{"compound": "MnO (manganese monoxide)", "system": "(001) thin film, ~11 Å thick, outermost Mn replaced by Co", "method": "DFT-PBE", "mean NN distance [Å]": 2.047, "thickness between the outermost atoms [Å]": 8.425, "distance from a substituent to the closest unsubstituted atom of the slab [Å]": 2.175}
{"compound": "Al2Ga2P3As", "space_group": "Amm2, orthorhombic", "method": "DFT-PBEsol", "energy relative to the composition-weighted average of Ga4P3As and Al4P3As in their Amm2 forms [meV per atom]": 4.087}
{"compound": "Ge5Si", "space_group": "R3, rhombohedral", "system": "Ga_Si (site 2 of 2), 1 of 4 replaced", "method": "PET-OMAD-S (machine-learned potential)", "substitution energy E_sub [eV]": 0.03}
{"compound": "Hg2SSe", "space_group": "P-4m2", "system": "neutral Hg vacancy, 32-atom cell, from the pure elements", "method": "PET-OMAD-S (machine-learned potential)", "defect formation energy [eV]": 2.06}
{"compound": "Li8Se3SO16", "space_group": "P1", "method": "DFT-r2SCAN", "remark": "doubtful", "hole effective mass mh* harmonically averaged over directions [m₀]": 9.263}
{"compound": "InGaAlAs3", "space_group": "P3m1, trigonal", "method": "DFT-HSE06", "calculated maximum bandgap in the neighbourhood of the Fermi energy [eV]": 0.746, "calculated energy of the lowest unoccupied state relative to the highest occupied state [eV]": 0.746}
{"compound": "D019 Fe3Ga", "method": "DFT-PBEsol", "atomic volume [Å³/atom]": 11.5, "measured": "Fe3Ga (Pm-3m): volume 12.67 Å³/atom (diffraction)"}
{"compound": "(110)-oriented Ti2PtAu surface", "space_group": "P4/mmm, tetragonal", "system": "6.0 Å thick film", "method": "DFT-PBEsol", "electron work function [eV]": 4.30}
{"compound": "MnCrFe8B4Si2", "space_group": "I4/m, tetragonal", "method": "DFT-PBEsol", "D_calc [g/cm³]": 7.106, "mean NN distance [Å]": 2.091, "unit cell dimension a [Å]": 5.497, "unit-cell parameter c [Å]": 10.10, "average distance d_avg from Mn to the 4 nearest atoms [Å]": 2.183, "average distance d_avg from Cr to the 4 nearest atoms [Å]": 2.194}
{"compound": "Sc2AlN3", "space_group": "I4/mmm, tetragonal", "system": "neutral V_Sc, 30-atom host supercell, chemical potentials taken from the elemental phases", "method": "DFT-PBEsol", "remark": "doubtful: it includes the strain energy of another functional's geometry", "defect formation energy [eV]": 9.60}
{"compound": "Ba2CaWO6 (barium calcium tungstate)", "space_group": "I4/m, tetragonal", "method": "PW91", "calculated maximum bandgap in the neighbourhood of the Fermi energy [eV]": 2.912, "calculated energy of the lowest unoccupied state relative to the highest occupied state [eV]": 2.912, "measured": "optical gap 3.6 eV (at room temperature, from the onset of optical absorption)"}
{"compound": "D022 niobium trialuminide", "method": "DFT-PBE", "DOS within ~0.4 eV of EF [states/eV per atom]": 0.160}